Simulation summary

delafossite copper aluminum oxide (No. 166)
functional: DSH
calculated band gap: 4.08 eV

FeCo4Pd3 (No. 139)
functional: GGA-PBEsol
spin polarization near the Fermi level: -63.64 %

ω-titanium
functional: vdW-DF3-opt1
atomic volume: 16.5 Å³ per atom
experimental value: Ti (P63/mmc): volume = 17.64 Å³/atom (diffraction)

MnRuAs2P2 (No. 10), 1 + 1 superlattice
functional: r2SCAN meta-GGA
remark: doubtful
max. atomic spin moment m_s: 2.240 μ_B

YLuBiO2 (No. 67), 2 + 2 superlattice
functional: GGA-PBEsol
formation energy: -2.75 eV/atom

ZrO2 (P42/nmc)
functional: HSE06 hybrid DFT
unit-cell parameter a: 3.591 Å
cell length c: 5.198 Å
crystal density: 6.106 g/cm³
mean distance to the closest neighbouring atom: 2.073 Å
average distance from Zr to its 4 nearest neighbors: 2.073 Å
experimental value: a = 3.592, c = 5.179 Å (diffraction), density = 6.1 g/cm³ (tetragonal)

ErIrGe3 (I4mm)
functional: MACE-MPA-0 (machine-learned potential)
atomic volume: 19.3 Å³ per atom

Mn2Fe4SiGe (No. 123), 1 + 1 superlattice
functional: WC
atomic volume: 11.4 Å³ per atom

3R-NbS2 (R3m)
functional: r2SCAN+rVV10
electronic DOS in a window of about ±0.4 eV centered on the Fermi energy: 0.694 states/eV per atom

Sc3CuPt (P2/c), 2 + 2 superlattice
functional: r2SCAN+SOC
formation energy: -0.64 eV/atom

TiNb (No. 59)
functional: r2SCAN meta-GGA
unit-cell parameter a: 3.324 Å
b-axis length: 4.714 Å
cell length c: 8.969 Å
crystal density: 6.654 g/cm³
mean distance to the closest neighbouring atom: 2.753 Å
average distance from Nb to its 8 nearest neighbors: 2.822 Å

ordered PbSe0.5S0.5 (No. 123), 3 + 3 superlattice
functional: PET-MAD-S 1.6 (machine-learned potential)
bulk modulus B: 52 GPa

YSeF (C2/m)
functional: PET-MAD-S 1.6 (machine-learned potential)
formation energy: -3.17 eV/atom

LaScAg2Cd2P4 (No. 156), 1 + 1 superlattice
functional: PET-OMat-S (machine-learned potential)
formation energy: -0.61 eV/atom

Ta4W2TiAl (P4/mmm), 2 + 2 superlattice
functional: DFT-LDA
electronic DOS in a window of about ±0.4 eV centered on the Fermi energy: 0.969 states/eV per atom

W4Ir2PtAg (Pmm2)
functional: GGA-PBEsol
atomic volume: 15.0 Å³ per atom

Ba2PtCuBiSb (No. 187), 1 + 1 superlattice
functional: GGA-PBEsol
electronic DOS in a window of about ±0.4 eV centered on the Fermi energy: 0.470 states/eV per atom

Cu2Al3 (No. 164)
functional: DFT-LDA
electronic DOS in a window of about ±0.4 eV centered on the Fermi energy: 0.270 states/eV per atom

TiCl2Br2 (No. 13)
functional: DFT-LDA
remark: doubtful: it includes the strain energy of another functional's geometry
formation energy: -1.65 eV/atom

ScAlTe3 (No. 44), 1 + 1 superlattice
functional: HSE06 hybrid DFT
atomic volume: 39.6 Å³ per atom

ordered Mg0.5Cd0.5Te (No. 123), 1 + 1 superlattice
functional: TPSS
atomic volume: 27.5 Å³ per atom

Ca2AgN (No. 63)
functional: GGA-PBEsol
atomic volume: 19.7 Å³ per atom

NaTbSe2 (No. 166)
functional: GGA-PBEsol
unit-cell parameter a: 4.112 Å
cell length c: 20.63 Å
crystal density: 5.605 g/cm³
mean distance to the closest neighbouring atom: 2.894 Å
average distance from Tb to its 6 nearest neighbors: 2.855 Å
experimental value: a = 4.142, c = 20.8 Å (NaFeO2 type)

Ga2Bi2SeS (P2/m), 2 + 2 superlattice
functional: HSE06+D3
average distance from S to its 3 nearest neighbors: 2.400 Å
average distance from Se to its 3 nearest neighbors: 2.504 Å